Simulation summary

ordered Ge0.5Si0.5C (space group P-6m2, No. 187) (-1% [11-20] uniaxial strain) was studied in GFN1-xTB (tight binding), where its calculated smallest direct gap equals 2.147 eV.

Within DFT-r2SCAN, Ba3Cu2Mg2P4 (space group P-3m1, No. 164) is found to have a volume of 24.1 Å³/atom.

Within DFT-r2SCAN, ScSeH (space group P-6m2) is found to have a mean electron effective mass of 0.29 m_e.

Rb2ZrClI3Br2 (space group Cm) (+1% uniaxial strain along [001]) was studied in DFT (LDA), where its energy relative to the unstrained cell equals 0.221 meV/atom and its uniaxial stress, positive in tension equals 0.230 GPa.

Within r2SCAN+D3(BJ)+SOC, TiReS3Se (space group P3m1) is found to have a calculated band gap of 0.00 eV.

BaO3Zr (space group R-3c, No. 167) was studied in evGW@r2SCAN, where its calculated smallest direct gap equals 5.274 eV. Experiment gives BaO3Zr (cubic perovskite, Pm-3m) a smallest direct gap of 4.86 eV (UV-visible transmittance).

AlCOY (space group P6_3mc, No. 186) was studied in PET-MAD-S 1.6 (machine-learned potential), where its shear modulus (Hill average) equals 102.5 GPa, its Young's modulus (Hill average) equals 252.1 GPa, its elastic constant C11 equals 287.1 GPa, its elastic constant C12 equals 73.20 GPa, its elastic constant C13 equals 102.9 GPa and its elastic constant C33 equals 269.7 GPa.

Be2CdSe2Te4Zn3 (space group C2, No. 5) (+1% [100] uniaxial strain) was studied in DFT-HSE06, where its lattice constant a equals 5.926 Å, its lattice constant b equals 17.80 Å, its lattice constant c equals 5.848 Å, its density equals 5.355 g/cm³, its mean distance to the nearest neighbour equals 2.504 Å and its shortest distance from Be to its first shell of neighbours equals 2.356 Å.

Within DFT-r2SCAN, CsHSn (space group Ama2, No. 40) (+0.75% [010]/[100] shear strain) is found to have an energy relative to the unstrained cell of 0.009 meV/atom and a shear stress of 0.012 GPa.

AsIn2 (space group P6_3/mmc, No. 194) was studied in MACE-MPA-0 (machine-learned potential), where its lowest optical phonon at the zone centre (negative if imaginary) equals -61.71 cm⁻¹.

Within HSEsol, MgPt5P (space group P4/mmm) is found to have a lowest optical phonon at the zone centre (negative if imaginary) of 72.77 cm⁻¹.

Within r2SCAN+SOC, Pb5Se4Te (space group R3m) is found to have a hole mass (harmonic mean over directions) of 1.027 m_e.

Al2CO (space group P-4m2, No. 115) was studied in DFT-HSE06, where its calculated band gap equals 1.94 eV.

h-BN (space group P63/mmc) (+3.6% uniaxial strain along [1-100]) was studied in rev-vdW-DF2, where its energy relative to the unstrained cell equals 28.65 meV/atom and its uniaxial stress, positive in tension equals 28.22 GPa.

Within DFT-PBEsol, Cl3Na2Tl (space group Immm, No. 71) is found to have a volume of 25.7 Å³/atom.

Within DFT-HSE06, AsCsP2Zn4 (space group P4/mmm, No. 123) is found to have a calculated band gap of 0.87 eV.